Compound, Space group, System, Method, Remark, Result, experimental value
trigonal CuGeF₆, "P3̄1c, no. 163", -, TASK, -, highest spin moment of any atom 0.819 μB, -
tetragonal Li₂EuGeS₄, "I4̄2m, no. 121", -0.75% biaxial strain in the (100) plane, r2SCAN, -, highest spin moment of any atom 6.541 μB, -
orthorhombic Cr₂OSBr₂, "Pmmn, no. 59", at 1 GPa, TM, -, highest spin moment of any atom 2.977 μB, -
monoclinic CoB₂O₄, "C2/c, no. 15", spins up-up-down-down, N12, -, highest spin moment of any atom 2.461 μB; ΔE with respect to the parallel-spin start 178.8 meV per Co atom, -
orthorhombic KNi₄O₅F, "Cmmm, no. 65", -, PBE+U, -, highest spin moment of any atom 1.710 μB, -
trirutile CuTa₂O₆, -, -, HLE17, -, highest spin moment of any atom 0.592 μB, -
LuVO₃ perovskite, -, -, HSE06, -, highest spin moment of any atom 1.855 μB, "ordered moment 1.18 μB (distorted perovskite, for V, 4.2 K, neutron diffraction)"
Mn3WO6, R-3, -1.5% uniaxial strain along [11-20], rSCAN, not the ground state, highest spin moment of any atom 4.482 μB, "unstrained Mn3WO6 (Ni3TeO6-type, R3): ordered moment 4.2 μB (for Mn, 5 K, neutron powder diffraction)"
rhombohedral MnHfF₆, "R3̄, no. 148", -, LDA, -, highest spin moment of any atom 4.550 μB, -
RbCaVI2Cl4, C2, spins alternating (110) planes, HSE06, -, highest spin moment of any atom 1.907 μB, -
trigonal LaMnSbO₆, "P312, no. 149", "+2% biaxial strain in the (0001) plane, other dimensions held", HSE06, -, highest spin moment of any atom 2.816 μB, -
orthorhombic LaMn₂Sn₂N, "Cmmm, no. 65", -, PBEsol, -, highest spin moment of any atom 2.621 μB, -
rhombohedral Na₂HgMnCl₆, "R3, no. 146", spins alternating (10-10) planes, PBEsol, -, highest spin moment of any atom 4.320 μB; energy relative to the FM-initialized state -28.63 meV per Mn atom, -
triclinic C₁₂H₁₀CuN₁₂, "P1̄, no. 2", -1.5% biaxial strain in the (001) plane, r2SCAN+D4, -, highest spin moment of any atom 0.678 μB, -
monoclinic VF₄, "P2₁/c, no. 14", spins alternating (001) planes, LDA, -, highest spin moment of any atom 0.859 μB, -
cubic Ba₂DySbO₆, "Fm3̄m, no. 225", -, HSE06, -, highest spin moment of any atom 4.905 μB, -